We ran r2SCAN meta-GGA on CrNaSe2 [No. 166] ((0001) in-plane biaxial strain of +1%) and found that its magnetic moment is 0.75 μB per atom. Experiment gives unstrained CrNaSe2 (R-3m) a saturation moment per atom of 0.75 μB (single crystal, in a saturating field, 2 K, SQUID magnetometry).

When AsF5 [No. 87] is calculated with PBE+D3(BJ) (remark: doubtful), the atomic volume is 13.7 Å3/atom. Experiment gives AsF5 (P63/mmc) a volume of 15.42 Å³/atom (diffraction).

When Sc2AlLaO6 [No. 164] is calculated with DFT (PBEsol), the calculated lowest direct band-gap energy E_dir is 3.123 eV.

When TiO2 [No. 152] is calculated with DFT (PBEsol), the atomic volume is 19.7 Å3/atom. When TiO2 (P42/mnm) is measured, the volume is 10.41 Å³/atom (diffraction).

When Sc2BeP2S [No. 187] is calculated with GW (G0W0@PBE), the calculated lowest direct band-gap energy E_dir is 1.976 eV.

We ran AM05 on AlSc4YN6 [No. 8] (remark: doubtful: the gap is so narrow that the bands may be crossed or inverted) and found that its calculated electronic band gap is 0.04 eV.

We ran DFT (PBE) on Pt5RuGe2Si [Pm] and found that its smallest first-neighbour distance of silicon is 2.349 angstrom and its d_max from Si to its first coordination shell is 2.570 angstrom.

We ran DFT (PBE) on α-GaAsO4 ((11-20) in-plane biaxial strain of -3%) and found that its electron band mass is 0.43 m₀.

When Al2PBi [No. 160] is calculated with DFT (PBE), the atomic volume is 26.5 Å3/atom.

We ran DFT (PBEsol) on Al6Ni [No. 166] ((0001) in-plane biaxial strain of -3.6%) and found that its atomic volume is 14.4 Å3/atom.

We ran DFT (PBE) on NiCoRu [No. 107] (in the FeCoNi lattice) and found that its electronic density of states at the Fermi level N(EF) is 1.231 states/eV per atom, its average Fermi velocity is 3.461 10⁵ m/s, its spin polarisation in the vicinity of the Fermi level is -6.82 % and its maximum atom-resolved spin moment is 1.114 μB.

When Hf3CN2 [No. 164] (under uniaxial strain of -1% in the [0001] direction) is calculated with DFT-LDA, the unit-cell parameter a is 3.198 angstrom, the c is 7.708 angstrom, the density ρ is 13.99 g/cm^3, the mean nearest-neighbour (NN) spacing is 2.235 angstrom, the smallest first-neighbour distance of nitrogen is 2.226 angstrom and the d_max from N to its first coordination shell is 2.279 angstrom.

We ran DFT (PBEsol) on orthorhombic CoSb2 and found that its electronic density of states near the Fermi level (within about 0.2 eV) is 0.308 states/eV per atom.

When AlGa3Zn2O8 [No. 166] is calculated with PET-OMat-S+D3(BJ) (machine-learned potential), the atomic volume is 10.4 Å3/atom.

When Au4PbSiP2Bi2 [No. 38] is calculated with DFT (PBEsol), the atomic volume is 24.6 Å3/atom.

When FeSb2 [I4/mcm] is calculated with DFT (PBEsol) (remark: not the ground state), the magnetic moment is 0.57 μB per atom.

We ran DFT (PBEsol) on NbHf3C4 [No. 221] and found that its lowest zone-centre optic mode frequency (negative when imaginary) is 159.9 cm⁻¹.

When Mn2LiS4 [No. 227] is calculated with DFT (PBE), the unit-cell parameter a is 9.871 angstrom, the density ρ is 3.385 g/cm^3 and the mean nearest-neighbour (NN) spacing is 2.350 angstrom.

When ordered Hf0.5Ti0.5O2 [No. 119] (pressure: 15 GPa) is calculated with GW (G0W0@PBE), the calculated electronic band gap is 3.92 eV. Measurements on Hf0.5Ti0.5O2 (orthorhombic, Pbcn) find an optical gap of 3.42 eV (film, annealed, indirect allowed transition, XPS Hf:Ti 0.38:0.62, optical absorption).

We ran DFT (PBE) on an ultrathin sheet of Si3C5 and found that its calculated lowest direct band-gap energy E_dir is 1.139 eV.

When ZrTi3Si4 [Pm] (+1% biaxial strain in the (001) plane, other dimensions held) is calculated with PET-MAD-S 1.6 (machine-learned potential), the energy relative to the unstrained structure is 3.219 meV atom⁻¹ and the ⟨σ∥⟩ (tension positive) is 3.248 GPa.

We ran r2SCAN meta-GGA on FeCaH3 [No. 221] and found that its magnetic moment is 0.20 μB per atom.

When ReSSe [No. 160] is calculated with DFT (PBE) (remark: doubtful: it includes the strain energy of another functional's geometry), the E_form is -0.17 eV/atom.

When RbRu2Ge2 [Fddd] (+1% biaxial strain in the (100) plane) is calculated with PET-MAD-S 1.6 (machine-learned potential), the atomic volume is 21.9 Å3/atom.

When ScH2F [No. 123] is calculated with AM05, the atomic volume is 15.2 Å3/atom.

We ran vdW-DF-cx on Rb2MnHgF6 [Fm-3m] and found that its maximum atom-resolved spin moment is 4.209 μB.

We ran PET-MAD-S 1.6 (machine-learned potential) on MoW2HfN4 [No. 164] (remark: without LO-TO splitting) and found that its highest-frequency Γ mode without LO–TO splitting is 575 cm⁻¹.

We ran PBE+D3(BJ) on Bi2Te3 [R-3m] (+1.6% biaxial strain in the (0001) plane) and found that its unit-cell parameter a is 4.463 angstrom, its c is 29.70 angstrom, its density ρ is 7.785 g/cm^3, its mean nearest-neighbour (NN) spacing is 3.118 angstrom, its smallest first-neighbour distance of tellurium is 3.084 angstrom and its d_max from Te to its first coordination shell is 3.256 angstrom. Experimentally, unstrained Bi2Te3 (R-3m) has a = 4.395 Å (diffraction). Experimentally, unstrained Bi2Te3 (tellurobismuthite, Bi2Te2S type, R-3m) has a density of 7.862 g/cm³ (298 K, X-ray diffraction).

When NiNbSi [No. 216] is calculated with LAK, the lowest zone-centre optic mode frequency (negative when imaginary) is 244.9 cm⁻¹.

When VTa4N5 [No. 187] is calculated with SCAN, the electronic density of states near the Fermi level (within about 0.2 eV) is 0.051 states/eV per atom.

When ZnTe [F-43m] is calculated with HSE06 hybrid DFT, the calculated electronic band gap is 1.84 eV. As measured, it has a band gap of 2.26 eV (cubic, 300 K).

We ran DFT (PBEsol) on CaBaNI [No. 25] and found that its atomic volume is 32.5 Å3/atom.